Computed values

Within vdW-DF-cx, ordered Hf$_{3.5}$Zr$_{0.5}$CN [C2, no. 5] (remark: doubtful: it includes the strain energy of another functional's geometry) is found to have a ΔH$_{mix}$ relative to Zr$_4$CN (I-4m2) and Hf$_4$CN (I-4m2) of -2.919 meV per atom. AgSbSn [F-43m, no. 216] was studied in GGA-PBEsol, where its longitudinal sound velocity v$_l$ (polycrystalline) equals 3.099 km s⁻¹, its polycrystalline transverse sound velocity equals 0.767 km s⁻¹ and its elastic Debye temperature θ$_D$ equals 88.66 K. Within GGA-PBEsol, a neutral Co vacancy in MnCoNi6 [C2/m] (32-atom cell) is found to have an average DOS within approximately ±0.4 eV of the Fermi level of 1.358 states/eV per atom, a spin polarisation in the vicinity of the Fermi level of -36.02 %, a net μ$_{spin}$ per cell of 32.27 Bohr magnetons and a highest spin magnetic moment among all atomic sites of 3.100 Bohr magnetons. HfTiSnS6 [Cm] was studied in PET-MAD-S 1.6+D3(BJ) (machine-learned potential), where its isotropic shear modulus μ (Hill approximation) equals 22.36 GPa, its VRH Young's modulus equals 55.66 GPa, its highest Γ-point phonon frequency of the simulation cell equals 359.7 cm^-1 and its Voigt-Reuss-Hill Poisson ratio ν$_{VRH}$ equals 0.245. The (110) surface plane of Cu$_2$GeHgSe$_2$Te$_2$ [Fmm2, no. 42] (8.9-Å-thick slab) was studied in HSE12, where its computed band gap equals 0.54 eV. Within GGA-PBEsol, ScAl4N5 [Immm] is found to have a m$_e$* of 0.49 mₑ. The point defect As$_\text{Sn}$ in ordered Sn$_{0.25}$Ge$_{0.375}$Si$_{0.375}$ [Amm2, no. 38] (substitution level 1/8) was studied in PET-OMat-S (machine-learned potential), where its energy of substitution equals 0.02 eV. Within GGA-PBEsol, MnPd4Ni4 [I4/mmm] (remark: doubtful: the average over energy may be far from the value at the Fermi level itself, and can even change the other way) is found to have an average DOS within approximately ±0.4 eV of the Fermi level of 1.337 states/eV per atom and a spin polarisation in the vicinity of the Fermi level of -19.28 %. Within r2SCAN+D3(BJ)-ATM, a neutral P vacancy (site 3 of 3) in Ga2Al2P3As [Pm] (32-atom cell, from the pure elements) is found to have a ΔE$_f$ of 4.33 eV. Within r2SCAN meta-GGA, a (010)-cut slab of AlGa$_2$Ru$_3$ (≈13-Å-thick layer, film plane {110} in the underlying cubic frame) is found to have an average DOS within approximately ±0.2 eV of the Fermi level of 0.940 states/eV per atom. A neutral Cr vacancy in C40 CrSi2 [P6222] (27-atom cell) was studied in r2SCAN meta-GGA, where its computed E$_{LUMO}$ − E$_{HOMO}$ equals 0.000 eV. Within GGA-PBEsol, CGaTi$_6$ [R-3, no. 148] is found to have a bulk modulus B of 128 GPa. Within rMS-RPBEl, the (010) surface of RbGaP [C2/m] (5.9 Å film) is found to have an EA of 1.96 eV. Within r2SCAN meta-GGA, Ni$_2$Ta [Fmmm, no. 69] is found to have a volume of 12.9 Å³/atom. As measured, Ni2Ta (I4/mmm) has a volume of 13.11 Å³/atom (diffraction). A 2D slab of Co$_2$MnSe$_6$ [C2/m, no. 12] (layer number N = 1) was studied in rVV10, where its net magnetic moment μ equals 0.30 μ_B/atom. Within optB88-vdW, IrPt [R-3m, no. 166] is found to have an average DOS within approximately ±0.2 eV of the Fermi level of 1.284 states/eV per atom and an average electron speed at the Fermi level of 4.504 10⁵ m/s. Within r2SCAN meta-GGA, Be$_4$O$_7$Se [R3, no. 146] (remark: doubtful) is found to have a m$_e$* of 2.08 mₑ. Within HSE06 hybrid DFT, a (001)-cut slab of Ca$_2$O$_3$Sc (film thickness ~10 Å, {110}-oriented with respect to the parent cubic axes, Sr in place of the outermost Ca) is found to have an average DOS within approximately ±0.2 eV of the Fermi level of 0.186 states/eV per atom. Within r2SCAN meta-GGA, Sc2CoAl4Ge2 [I4/mmm] is found to have a formation enthalpy of -0.64 eV per atom. The neutral point defect V$_\text{O}$ (4-fold site) in B$_2$FeO$_4$ [C2/c, no. 15] (28-atom supercell) was studied in LC-ωPBE (remark: not the ground state), where its computed largest energy gap near the Fermi level equals 6.409 eV, its computed E$_{LUMO}$ − E$_{HOMO}$ equals 6.409 eV, its net μ$_{spin}$ per cell equals 14 Bohr magnetons and its highest spin magnetic moment among all atomic sites equals 3.559 Bohr magnetons. Within r2SCAN meta-GGA, ordered Ag$_5$Te$_2$Se$_{0.5}$S$_{0.5}$ [C2, no. 5] is found to have a volume of 25.8 Å³/atom. The point defect Pd$_\text{Ir}$ (site 1 of 2) in Al$_{16}$Ir$_7$Ti$_6$ [Fm-3m, no. 225] (substitution level 1/7) was studied in r2SCAN meta-GGA, where its energy of substitution equals 0.29 eV. Within r2SCAN meta-GGA, ordered Sc$_{0.75}$Ga$_{0.25}$N [C2/m, no. 12] is found to have a computed largest energy gap near the Fermi level of 0.971 eV and a computed E$_{LUMO}$ − E$_{HOMO}$ of 0.971 eV. The (11-20) surface of Ni2AgCuIn2 [P3m1] (8.7 Å film) was studied in BLYP, where its WF equals 4.07 eV. Within TM, AgPdAl3 [P3m1] is found to have an average DOS within approximately ±0.4 eV of the Fermi level of 0.206 states/eV per atom. The point defect I$_\text{Te}$ in AsSn$_2$Te [R-3m, no. 166] (substitution level 1/7) was studied in PET-MAD-S 1.6 (machine-learned potential), where its energy of substitution equals -0.27 eV. Within r2SCAN+rVV10, Cl$_4$GaOTa [C2, no. 5] is found to have a m$_h$* (harmonic average over directions) of 0.792 mₑ. BaCuSi [P2$_1$3, no. 198] was studied in GGA-PBEsol, where its formation enthalpy equals -0.34 eV per atom. Cu$_2$Si$_2$Y [Fmmm, no. 69] was studied in HSE12s, where its bulk modulus B equals 114 GPa. Pb$_3$SeTe$_2$ [Pmmn, no. 59] was studied in GGA-PBEsol, where its volume equals 31.8 Å³/atom. The (11-20) surface of In5NAs3Sb [R3m] (4.2 Å film) was studied in HSE06 hybrid DFT, where its EA equals 3.51 eV. Within RS-DDH, the point defect S$_\text{O}$ (4-fold site) in GdO$_2$ [C2/m, no. 12] (substitution level 1/16) is found to have a computed largest energy gap near the Fermi level of 5.167 eV, a computed E$_{LUMO}$ − E$_{HOMO}$ of 5.167 eV, a net μ$_{spin}$ per cell of 56 Bohr magnetons and a highest spin magnetic moment among all atomic sites of 6.848 Bohr magnetons.